First-principles data

Formula  Space group  System  experimental value  Functional  Result
Bi1 Nb1 O6 Pb2  Pmm2  -  -  PBEsol  average electron effective mass 0.53 mₑ
WZ AlAs  -  +3% equibiaxial strain in (0001), other strain components zero  -  LDA  average nearest-neighbour interatomic distance 2.479 Å; shortest As–X distance (X in the first shell) 2.479 Å; maximum distance from As to its first-shell neighbors 2.498 Å
HfZrO4  Pc  -  -  PBE  average distance from the Zr site to its 5 nearest neighbors 2.129 Å
Al1 B1 Ga2 N4  P-6m2  -  -  r2SCAN  computed energy gap 1.83 eV
Hf1 N4 Nb2 W1  Pmm2  under biaxial strain of +0.5% in the (001) plane  -  PET-MAD-S 1.6 (machine-learned potential)  volume per atom 10.7 Å³ per atom
ordered Ta$_{0.5}$Nb$_{0.5}$Co$_{3}$  P4/mmm  at 8 gigapascals  -  PET-OMAD-S (machine-learned potential)  volume per atom 11.2 Å³ per atom
Hf3Ti2Ga3  P63/mcm  -1.6% biaxial strain in the (0001) plane  -  PBEsol  volume per atom 17.3 Å³ per atom
Mo1 Se2 Te2 Ti1  P-6m2  +1.6% equibiaxial strain in (0001), other strain components zero  -  LDA  computed energy gap 0.00 eV
hexagonal FeTe  P6$_{3}$/mmc  -  -  PBE  magnetic moment per atom 0.99 μB/atom
In3AuSn  Cm  -  -  PBEsol  volume per atom 24.5 Å³ per atom
Co1 Ni1 W2  Pmmm  +2.25% equibiaxial strain in (001), other strain components zero  -  revTPSS  density of states within about 0.2 eV of the Fermi energy 0.780 states/eV per atom; average v$_{F}$ 3.539 10⁵ m/s
TlAlPAs  P3m1  -  -  PBEsol  lowest ω$_{opt}$(Γ) (< 0 if imaginary) 49.42 1/cm
Br6 Cs2 Mg1 Pb1  Pmm2  -  -  LDA  average electron effective mass 0.23 mₑ
S1 Se1 W1  P-6m2  -  S1 Se1 W1 (P3m1): optical gap = 1.84 eV (film, 1 layer, photoluminescence band centre)  HSE06  computed energy gap 1.24 eV
Cd1 O3 S1 Zn3  Pm  -  -  PBEsol  lowest ω$_{opt}$(Γ) (< 0 if imaginary) 41.67 1/cm
Mo1 Si6 W2  Fmmm  under uniaxial strain of +0.75% in the [001] direction  -  PBEsol  volume per atom 13.4 Å³ per atom